First-principles data

formula, symmetry, system, measured, functional, remark, V/N [Å^3/atom]
Cu2HgSnSe3Te, Cm, -, -, HSE, -, 26.2
BaZn2AgGa, I4mm, -, -, GGA-PBEsol, -, 21.8
cubic Cu2Sb, "Fm-3m, #225", -, Cu2Sb (P4/nmm): volume = 16.28 Å³/atom (diffraction), LAK, -, 19.4
rhombohedral W3V2Ti2, "R-3m, #166", -, -, vdW-DF3-opt2, -, 15.1
tetragonal GeCl4, "I-42m, #121", -, "GeCl4 (P21/c): volume = 29.76 Å³/atom (193 K, diffraction)", LDA, -, 25.5
monoclinic Al5P2AsBi2, "C2, #5", -, -, LDA, -, 24.2
tetragonal CsClF, "I4/mmm, #139", -, -, r²SCAN, -, 28.7
Ti2FeH2, I4/mmm, -, -, HSE, -, 9.2
rhombohedral InY2C, "R-3m, #166", -, -, LAK, -, 23.8
BaMgAu2Ga2, P-3m1, -, -, MACE-MPA-0 (machine-learned potential), -, 23.2
famatinite Cu3SbS4, -, -, volume = 19.55 Å³/atom (diffraction), r²SCAN+SOC, -, 19.4
hexagonal BiTiS2, "P-6m2, #187", -, -, HSE, -, 21.7
cubic perovskite CaRbH3, -, -, volume = 18.80 Å³/atom (diffraction), AFQMC, -, 18.2
rhombohedral Bi2BaLi4, "R-3m, #166", -, -, PET-OMAD-S (machine-learned potential), -, 25.3
tetragonal Ga3AgAs2Se2, "P-4m2, #115", "(110) biaxial strain, ε = -1.2%", -, SCAN, -, 23.5
Cd5SeTe4, R3m, -3% biaxial strain in the (0001) plane, -, r²SCAN, -, 32.7
CuIn4P4Se, R3m, -, -, GGA-PBEsol, -, 24.2
LaCoSi, I41md, -, -, WC, -, 19.6
tetragonal BiLiCa, "I4/mmm, #139", -, -, HSE12+SOC, -, 27.8
CuAgAl2S2Se2, P1, -, -, r²SCAN, -, 21.3
cubic RaRbF6, "Pm-3, #200", "ε_[001] = -1%, uniaxial", -, GGA-PBEsol, -, 17.2
tetragonal Cu2PtMg, "P4/mmm, #123", -, -, PET-OMat-S (machine-learned potential), -, 14.0
hexagonal RhSb, "P63/mmc, #194", -, RhSb (Pnma): volume = 18.26 Å³/atom (diffraction), r²SCAN, -, 19.2
tetragonal SnS2, "I-42d, #122", -, -, r²SCAN+rVV10, doubtful: it relaxed to a cell whose proportions differ from the given one's by over 8%, 27.0
MoPt2Se4Te2, C2/m, -, -, rVV10, -, 24.3
trigonal VInCaF6, "P312, #149", "ε_[0001] = -0.75%, uniaxial", -, PET-OMat-S (machine-learned potential), -, 18.5
monoclinic PbSnGe3Si3, "Pm, #6", -, -, PET-OMAD-S (machine-learned potential), -, 24.7
c-Zr3N4, -, "(110) biaxial strain, ε = -0.5%", unstrained Zr3N4 (I-43d): volume = 10.94 Å³/atom (diffraction), GGA-PBEsol, -, 10.7
tetragonal InNaSe2, "I-42d, #122", -, InNaSe2 (R-3m): volume = 23.79 Å³/atom (diffraction), r²SCAN+D3(BJ)-ATM, -, 29.6
Hf4SiC2P, P-6m2, -, -, BEEF-vdW, -, 15.4
cubic InPtTiLi, "F-43m, #216", -, -, MS-B86bl, -, 15.9
tetragonal HfFe4Si3, "P4/mmm, #123", -, -, MS-PBEl, -, 11.4